Simulation summary

Cu1 Ge1 P1 S1 (space group Pca2₁, #29) by HSE06 → calculated direct band gap 1.45 eV, calculated band gap with SOC 1.36 eV
Be1 Mg1 Te2 (space group Pmc2₁, #26) by r2SCAN+rVV10 → net magnetic moment μ 0.00 μ_B/atom
FeVO4 (space group P-1) by r2SCANh → cell volume per atom 15.3 A^3/atom; vs experimental value: FeVO4 (Cmcm): volume = 11.86 Å³/atom (diffraction)
Zn2AlPN4 (space group I-4) by r2SCAN → formation energy per atom -0.85 eV per atom
KDyS2 (space group R-3m) by HSE06 (remark: 4f levels left out) → calculated direct band gap 4.03 eV
Al1 O6 Sb1 Sr2 (space group Fm-3m, #225) by r2SCAN+rVV10 → cell volume per atom 11.6 A^3/atom
La5Y3O12 (space group P1) by HSE06 → formation energy per atom -3.59 eV per atom
Ti15TeO32 (space group Fmm2) by r2SCANh → cell volume per atom 10.5 A^3/atom
Ba5 Nb3 O17 Rb3 Ti1 (space group P1, #1) by HSE06 → calculated band gap Eg 5.37 eV
Fe1 K1 O10 Si4 (space group P2₁2₁2, #18) by r2SCAN+U → shear modulus 23 GPa, modulus of elasticity 59 GPa
SrGa4O7 (space group P63/m) by r2SCAN → calculated band gap Eg 3.74 eV
S2 Si1 (space group C2/c, #15) by r2SCAN → bulk elastic modulus 18 GPa